Bi5Te4I [R3m] was studied in r²SCAN+D4, where its calculated bandgap equals 0.00 eV.
zirconium(I) chloride [R3̄m] was studied in HSE06, where its calculated bandgap equals 0.00 eV.
Ce₃B₂N₄ [Immm] (spin-unpolarized) was studied in r2SCAN, where its calculated bandgap equals 0.00 eV.
Within HSE06, delafossite copper scandium oxide [R3̄m] is found to have a calculated bandgap of 3.60 eV. When it is measured, the optical gap is 3.88 eV (3-layer polytype, powder, UV-vis absorption spectra).
Cs₅(O₂)₂(OH)₃·H₂O [P1] was studied in HSE06, where its calculated bandgap equals 2.07 eV.
Within HSE06, SbO2 [Pna21] is found to have a calculated bandgap of 3.35 eV. When it is measured, the band gap is 3.26 eV (powder, UV-vis absorption at room temperature).
TlHg₃SbTe₅ [R3̄m] was studied in HSE06, where its calculated bandgap equals 0.58 eV.
LaCo₂ [I4₁/amd] was studied in r2SCAN, where its calculated bandgap equals 0.00 eV.
Within HSE06, Rb₂TlAsI₆ [Fm3̄m] is found to have a calculated bandgap of 1.14 eV.
NaLiCu₂Te₂ [P4/nmm] was studied in HSE06, where its calculated bandgap equals 1.86 eV.
Within r2SCAN, Fe₂InCrS₆ [C2/c] is found to have a calculated bandgap of 0.37 eV.
LuHfNbO₆ [Pc] was studied in r2SCAN, where its calculated bandgap equals 3.67 eV.
Within r2SCAN, PbGeTe₂ [R3m] is found to have a calculated bandgap of 0.98 eV.
LiF [P-6m2] was studied in HSE06, where its calculated bandgap equals 11.50 eV. Experiment gives LiF (Fm-3m) a band gap of 13.6 eV (direct, at zone centre).
Na3Mn2NiP3 [Pmmn] was studied in r2SCAN, where its calculated bandgap equals 0.00 eV.
Within r²SCAN+rVV10, CaCuAs [P6₃/mmc] is found to have a calculated bandgap of 0.10 eV.
Within HSE06, Rb2PaTaSe6 [P63mc] is found to have a calculated bandgap of 0.38 eV.
Within HSE06+D3, PtBTe₃ [R3̄] is found to have a calculated bandgap of 0.00 eV.
Bi₂ZnO₆ [P4₂/mnm] was studied in LDA, where its calculated bandgap equals 0.00 eV. Experiment gives it an optical gap of 1.7 eV (diffuse reflectance).
Within GW (G0W0 from r²SCAN), KMgBi [P4/nmm] (start: r²SCAN) is found to have a calculated bandgap of 1.42 eV. Experiment gives it a band gap of 0.02 eV (single crystal, 5.2 K, scanning tunnelling spectroscopy).
Within HSE06, Ir₂P₂SeS [P2₁] is found to have a calculated bandgap of 2.39 eV.
Within r²SCAN+U, NaFe₂F₆ [Pc] is found to have a calculated bandgap of 0.99 eV.
Within HSE06, Lu10O11(SeO3)4 [P1] is found to have a calculated bandgap of 5.10 eV.
Within HSE06, cubic antiperovskite Ba₃BiN is found to have a calculated bandgap of 0.51 eV.
Within r2SCAN, manganous sulfide [P6₃/mmc] is found to have a calculated bandgap of 1.25 eV.
Li₃MgCd₂P₃ [P3m1] was studied in HSE06, where its calculated bandgap equals 1.87 eV.
Within r2SCAN, RbLi₆NbO₆ [R3̄m] is found to have a calculated bandgap of 4.22 eV.
Within r²SCAN+rVV10, Mn(OH)3 [P1] is found to have a calculated bandgap of 0.12 eV.
Within r2SCAN, RbMnI₃ [Cc] is found to have a calculated bandgap of 3.25 eV.
ZrV₄As₂ [P4₂/mnm] was studied in PBEsol, where its calculated bandgap equals 0.00 eV.
Within r²SCAN+D4, LiAlAsCl7 [P63mc] is found to have a calculated bandgap of 4.59 eV.
KZn₂(BO₃)Cl₂ [R32] was studied in HSE06, where its calculated bandgap equals 5.63 eV. As measured, KZn2(BO3)Cl2 (R32) has an optical gap of 6.42 eV (UV absorption edge).